{"formula": "Sr3SiO", "sg": "Imma, orthorhombic", "xc": "rMGGAC", "calculated band gap [eV]": 0.7, "expt.": "Sr3SiO (Pnma): optical gap = 0.84 eV (from a Tauc plot for a direct gap, at room temperature, by diffuse reflectance, on a pressed powder)"}
{"formula": "Rb2K2SeS", "sg": "Pmn2_1, orthorhombic", "case": "(010)-plane biaxial strain: +0.5%", "xc": "DFT (r2SCAN)", "remark": "without LO-TO splitting", "highest optical phonon frequency at Γ [cm-1]": 186}
{"formula": "ordered BaS0.2Se0.8", "sg": "Immm, orthorhombic", "xc": "OFR2", "average volume per atom [Å³/atom]": 34}
{"formula": "L21 MnCo2Al", "case": "(111)-plane biaxial strain: +2.4%", "xc": "CHGNet 0.3.0 (machine-learned potential)", "average volume per atom [Å³/atom]": 12}
{"formula": "ScGaCu2O4", "sg": "P-6m2, hexagonal", "case": "superlattice with a 2 + 2 repeat", "xc": "PET-MAD-S 1.6 (machine-learned potential)", "incompressibility [GPa]": 156}
{"formula": "TaZr3Mo3Al", "sg": "R3, rhombohedral", "xc": "PET-OMAD-S (machine-learned potential)", "enthalpy of formation [eV atom⁻¹]": 0.0}
{"formula": "Mg2CdZnS4", "sg": "Cm, monoclinic", "xc": "SevenNet-0 (machine-learned potential)", "enthalpy of formation [eV atom⁻¹]": -1.1}
{"formula": "L12 FePd3", "sg": "Pm-3m", "xc": "DFT (r2SCAN)", "remark": "doubtful", "mean Fermi velocity ⟨v_F⟩ [10⁵ m/s]": 3.746}
{"formula": "Mg3In2O6", "sg": "R3m, rhombohedral", "xc": "PBEsol+D3", "effective mass of electrons [m_e]": 0.27}
{"formula": "Al2SnS", "sg": "I-42d, tetragonal", "xc": "DFT-LDA", "remark": "without LO-TO splitting", "highest optical phonon frequency at Γ [cm-1]": 353}
{"formula": "Lu2In2S", "sg": "R-3m, rhombohedral", "xc": "DFT (PBEsol)", "enthalpy of formation [eV atom⁻¹]": -0.9}
{"formula": "NaHgSbO4", "sg": "I-4", "xc": "DFT (r2SCAN)", "reciprocal of the direction-averaged inverse hole effective mass [m_e]": 4.281}
{"formula": "CuGaCl4", "sg": "I-4", "xc": "DFT (PBEsol)", "enthalpy of formation [eV atom⁻¹]": -0.9}
{"formula": "Sc4La", "sg": "I4/m, tetragonal", "xc": "DFT (r2SCAN)", "near-Fermi-level density of states (DOS, window half-width ≈ 0.2 eV) [states/eV per atom]": 1.668, "direction-averaged Drude plasma frequency [eV]": 2.964, "direction-averaged ρλ [10⁻¹⁶ Ω m²]": 13.50, "ab-plane ρ × λ [10⁻¹⁶ Ω m²]": 14.80}
{"formula": "LaCdAsO", "sg": "P4/nmm, tetragonal", "xc": "DFT (PBEsol)", "Debye temperature from elastic constants [K]": 285.6}
{"formula": "HgZn4SeTe4", "sg": "Cm", "case": "-0.75% biaxial strain in the (001) plane", "xc": "Stillinger-Weber (force field)", "ΔE vs. the undeformed cell [meV atom⁻¹]": 0.821, "average in-plane normal stress (+ tensile, − compressive) [GPa]": -0.611}
{"formula": "Nb5W", "sg": "Cmmm, orthorhombic", "xc": "DFT (PBEsol)", "calculated band gap [eV]": 0.0}
{"formula": "BaHfPb2O6", "sg": "P4mm, tetragonal", "xc": "DFT (PBEsol)", "enthalpy of formation [eV atom⁻¹]": -2.1}
{"formula": "Hf2S2SeTe", "sg": "P3m1, trigonal", "xc": "rev-vdW-DF2", "remark": "without LO-TO splitting", "highest optical phonon frequency at Γ [cm-1]": 309}
{"formula": "HfRe", "sg": "Pm-3m", "case": "on the lattice of TiRe", "xc": "hybrid DFT (HSE06)", "calculated band gap [eV]": 0.0}
{"formula": "Mg2CaBN3", "sg": "P6_3/mmc, hexagonal", "xc": "SevenNet-0 (machine-learned potential)", "G_H [GPa]": 28.52, "isotropic Young's modulus in the Voigt–Reuss–Hill (VRH) scheme [GPa]": 76.65, "elastic tensor component C11 [GPa]": 102.3, "elastic tensor component C12 [GPa]": 70.50, "elastic tensor component C13 [GPa]": 41.81, "elastic tensor component C33 [GPa]": 253.2}
{"formula": "PtSn2", "sg": "Pnnm, orthorhombic", "xc": "DFT (PBEsol)", "lowest zone-centre optic mode frequency (negative when imaginary) [cm-1]": 54.75}
{"formula": "Mg3Co4Si4", "sg": "I-43m", "xc": "MACE-MPA-0 (machine-learned potential)", "incompressibility [GPa]": 122}
{"formula": "Ba2MgS2I2", "sg": "I4/mmm", "xc": "DFT (r2SCAN)", "enthalpy of formation [eV atom⁻¹]": -2.2}